Simulation summary

| Compound | Space group | Theory | C33 [GPa] | C44 [GPa] | C66 [GPa] | measured |
|---|---|---|---|---|---|---|
| ZrSi2 | Cmcm | vdW-DF3-opt2 | 282 | 107 | 110 | - |
| alpha-copper indium diselenide | - | LAK | 74.0 | 32.7 | 29.6 | - |
| stibnite antimony sulfide | - | PBE0 | 31.5 | 25.1 | 4.6 | - |
| Ce₇Ni₃ | No. 186 | RPBE | 61.3 | 16.5 | 16.3 | - |
| hexagonal vanadium diboride | - | GGA-PBEsol | 515 | 243 | 293 | - |
| orthorhombic perovskite neodymium scandate | - | AM05 | 284 | 85.1 | 102 | - |
| cubic Laves phase CaAl₂ | - | HSEsol | 123 | 44.1 | 44.1 | - |
| cubic Laves phase HfV₂ | - | vdW-DF-cx | 163 | 2.6 | 2.6 | C44 17 GPa (200 K, sound velocity) |
| Co₃Al₂Si₃O₁₂ garnet | - | MS2 | 313 | 91.5 | 91.5 | - |
| Al2SiO4(OH)2 | Pnma | BLYP | 253 | 91.2 | 86.1 | - |
| L12 trinickel silicide | - | r2SCANh | 357 | 151 | 151 | - |
| NbIr | No. 123 | rVV10 | 417 | 129 | 47.0 | - |
| Mg3Al2Si3O12 | Ia-3d | optB88-vdW | 283 | 85.9 | 85.9 | C44 91.6 GPa (pyrope, garnet, single crystal, 298 K) |
| lillianite Pb₃Bi₂S₆ | - | revTPSS | 91.6 | 10.8 | 38.8 | - |
| lutetia (Lu₂O₃) | No. 206 | r2SCANh | 252 | 85.2 | 85.2 | - |
| AuGa2 | Fm-3m | PBE+D3 | 94.3 | 23.2 | 23.2 | - |
| V₂GeC | No. 194 | SCAN | 308 | 172 | 89.9 | - |
| titanium beryllide (TiBe₁₂) | No. 139 | LAK | 310 | 139 | 125 | - |
| barium hexaboride (BaB₆) | No. 221 | r2SCAN+D3 | 406 | 117 | 117 | - |
| olivine magnesium orthosilicate | - | vdW-DF3-opt2 | 314 | 78.3 | 66.0 | - |
| face-centered tetragonal indium | - | DFT-LDA | 56.2 | 6.2 | 7.2 | C33 45.15 GPa (tetragonal, single crystal, 300 K, adiabatic), C44 6.55 GPa (single crystal, 293 K), C66 12 GPa (tetragonal, In type) |
| monoclinic CaSi₂O₅ | - | HSEsol | 389 | 33.1 | 100 | - |
| CoCO3 | R-3c | HSEsol | 169 | 58.7 | 83.1 | - |
| Be4B | P4/nmm | r2SCAN0 | 311 | 183 | 119 | - |